{"formula": "SrLa2GeO6", "sg": "Cmcm", "case": "no spin", "xc": "r2SCAN+U", "mean atomic volume [Å^3/atom]": 15.9}
{"formula": "PtTiF7", "sg": "C2/c, No. 15", "xc": "r2SCAN+rVV10", "mean atomic volume [Å^3/atom]": 13.5}
{"formula": "MgTi3C2", "sg": "P63/mmc, No. 194", "xc": "r2SCAN", "mean atomic volume [Å^3/atom]": 13.7}
{"formula": "CaCuNiTe3", "sg": "P3", "xc": "r2SCAN", "mean atomic volume [Å^3/atom]": 25.4}
{"formula": "ScIr6Sn", "sg": "Fm-3m, No. 225", "xc": "r2SCAN", "mean atomic volume [Å^3/atom]": 15.2}
{"formula": "MgZrTe3", "sg": "P2/m, No. 10", "xc": "r2SCAN+rVV10", "mean atomic volume [Å^3/atom]": 29.2}
{"formula": "PtO", "sg": "Pnma, No. 62", "measured": "PtO (P42/mmc): volume 12.34 Å³/atom (diffraction)", "xc": "r2SCAN", "mean atomic volume [Å^3/atom]": 12.1}
{"formula": "BaSb2Te4", "sg": "I-42d, No. 122", "xc": "HSEsol", "mean atomic volume [Å^3/atom]": 35.6}